Q: What does AM05 give for ScIr₃B₂ [P6/mmm, #191]?
A: The cell volume per atom is 13 Å3/atom.

Q: What does r²SCAN+rVV10 give for Cs2Ga2BiAsO [Cm]?
A: The cell volume per atom is 29 Å3/atom.

Q: What does DFT (PBEsol) give for Sc₃InN₄ [C2/m, #12]?
A: The cell volume per atom is 11 Å3/atom.

Task: estimate the MACE-MPA-0 (machine-learned potential) result for double perovskite Ba₂ErTaO₆.
Answer: cell volume per atom 15 Å3/atom

Measurements on unstrained SiO2 (Cc) find a volume of 14.74 Å³/atom (diffraction).
Task: estimate the MACE-MPA-0 (machine-learned potential) result for silicon dioxide (SiO₂) [Cc, #9] (-0.8% biaxial strain parallel to (010)).
Answer: cell volume per atom 16 Å3/atom

Task: estimate the r²SCAN+SOC result for Ca3Ag2 [P-3m1].
Answer: cell volume per atom 30 Å3/atom

Q: What does LDA+SOC give for FrBe₂BO₃F₂ [R32, #155]?
A: The cell volume per atom is 13 Å3/atom.

Q: What does MS-B86bl give for NaMgCuSe₂ [P2/c, #13]?
A: The cell volume per atom is 25 Å3/atom.

Task: estimate the DFT (PBEsol) result for Cr₂WNi₉ [P-3m1, #164].
Answer: cell volume per atom 11 Å3/atom

Q: What does DFT (r2SCAN) give for digallium pentatelluride (Ga₂Te₅) [I4/m, #87] (-2.4% biaxial strain parallel to (001))?
A: The cell volume per atom is 31 Å3/atom.

Q: What does MACE-MPA-0 (machine-learned potential) give for BeZnSeTe [R3m] (+1.5% uniaxial strain along [1-100])?
A: The cell volume per atom is 23 Å3/atom.

Q: What does r²SCAN+D3(BJ) give for Cu₂TeBr₆ [R-3, #148] (uniaxially strained by -1.2% along [1-100])?
A: The cell volume per atom is 28 Å3/atom.

Q: What does HISS give for TaNb₃AsBi₃ [Pmm2, #25]?
A: The cell volume per atom is 21 Å3/atom.

Experimentally, unstrained YInO3 (P63cm) has a volume of 13.86 Å³/atom (diffraction).
Q: What does DFT (PBEsol) give for yttrium indate (YInO₃) [Pnma, #62] (-1.5% biaxial strain parallel to (001))?
A: The cell volume per atom is 13 Å3/atom.

In the lab, PbCl4 (C2/c) at ambient pressure shows a volume of 30.40 Å³/atom (150 K, diffraction).
Task: estimate the PBEsol+D3(BJ) result for plumbic chloride (PbCl₄) [I-42m, #121] (external pressure of 1.5 GPa).
Answer: cell volume per atom 26 Å3/atom

In the lab, unstrained SiS2 (Ibam) shows a volume of 24.96 Å³/atom (diffraction).
Task: estimate the PET-MAD-S 1.6+D3(BJ) (machine-learned potential) result for orthorhombic silicon(IV) sulfide (uniaxially strained by +3% along [100]).
Answer: cell volume per atom 25 Å3/atom